K4PbO3 (P2_1) | r2SCAN | formation energy: -1.34 eV per atom
HfMn3Rh3Pd (R-3m) | r2SCAN | formation energy: -0.64 eV per atom
YAlH6 (R-3m) | HSE06 | formation energy: -0.33 eV per atom
Cs5BiO5 (P1), NM calculation | r2SCAN | formation energy: -1.35 eV per atom
BiO2 (P2/c) | r2SCAN+D4 | formation energy: -1.13 eV per atom
LiCoAsO4 (Imma) | r2SCAN+U | formation energy: -1.70 eV per atom
Cs2AgF4 (Cmce) | r2SCAN | formation energy: -2.32 eV per atom
Cs2AgBi (Cmcm) | r2SCAN+rVV10 | formation energy: -0.43 eV per atom
raspite (PbWO4) | r2SCAN | formation energy: -2.08 eV per atom [experiment: PbWO4 (I41/a): formation enthalpy = -1121 kJ/mol (298 K, Kubaschewski's thermochemical tables)]
Sc2S3 (Fddd), no spin | r2SCAN | formation energy: -2.20 eV per atom [experiment: Sc2S3 (Fddd): formation enthalpy = -1171.5 kJ/mol, or -2.4284 eV/atom (298 K)]
Ba3HfNb2O9 (P-3m1) | r2SCAN | formation energy: -3.27 eV per atom
LaMnFeS4 (I222) | r2SCAN | formation energy: -1.38 eV per atom
Yb2NiCu (Amm2) | r2SCAN | formation energy: -0.24 eV per atom
RbCaBi (P4/nmm) | r2SCAN | formation energy: -0.89 eV per atom
CaBe(CO3)F2 (Pm), NM calculation | r2SCAN | formation energy: -2.86 eV per atom
Ti6IrSb (Pm-3) | PBE | formation energy: -0.47 eV per atom
ThPdAsN (P4/nmm) | r2SCAN | formation energy: -1.31 eV per atom
LiCr2F6 (P42/mmc) | r2SCAN+U | formation energy: -2.91 eV per atom
BaAu2Si2 (I4/mmm) | r2SCAN | formation energy: -0.43 eV per atom
Rb2CuTaS4 (C2) | r2SCAN+rVV10 | formation energy: -1.27 eV per atom
TaON (Pmn2_1) | r2SCAN | formation energy: -2.04 eV per atom
Ba3Gd2Sc2O9 (R32) | PBE | formation energy: -3.17 eV per atom
AgFe2F7 (Cmc2_1) | r2SCAN+U | formation energy: -2.35 eV per atom
LuAu3Te3 (R-3c) | r2SCAN+rVV10 | formation energy: -0.36 eV per atom